First-principles data

VCaS3 [Pnma] by GGA-PBEsol -> volume 18 Å³/atom
Hg2CdMgSe4 [Pmm2] by GGA-PBEsol -> volume 28 Å³/atom
Mn4CuAgGa2 [Pm] by GGA-PBEsol -> volume 12 Å³/atom
MgBa2N2 [I4/mmm] by PET-OMAD-S (machine-learned potential) -> volume 23 Å³/atom
C7H8Cl2O4 [C2] by r²SCAN+D3(BJ)-ATM -> volume 11 Å³/atom; vs lab value: volume 11.42 Å³/atom (100 K, diffraction)
HfY2MgO6 [R-3] by SevenNet-l3i5 (machine-learned potential) -> volume 13 Å³/atom
Hf3GeO [Cmcm], [100] axis strained uniaxially by +2.4% by GGA-PBEsol -> volume 16 Å³/atom
Ge2CdBi2 [I4/mmm] by r²SCAN -> volume 26 Å³/atom
MgZnSiAl2 [I4mm] by GGA-PBEsol -> volume 18 Å³/atom
AlMoNb2 [P42/mmc] by PET-MAD-S 1.6 (machine-learned potential) -> volume 17 Å³/atom
MgCd3S2Se2 [Cmmm], [010] axis strained uniaxially by +0.5% by SOGGA11 -> volume 21 Å³/atom
W3Mo4 [Fmm2], at 6 GPa by GGA-PBEsol -> volume 15 Å³/atom
HfMnIrRh [F-43m] by PET-OMat-S (machine-learned potential) -> volume 16 Å³/atom
BaAg2ZnSi [Imm2] by PET-MAD-S 1.6 (machine-learned potential) -> volume 23 Å³/atom
Ag3Ta2 [I4/mmm] by OFR2 -> volume 17 Å³/atom
Mg4S2SeTe [P3m1] by PET-MAD-S 1.6 (machine-learned potential) -> volume 26 Å³/atom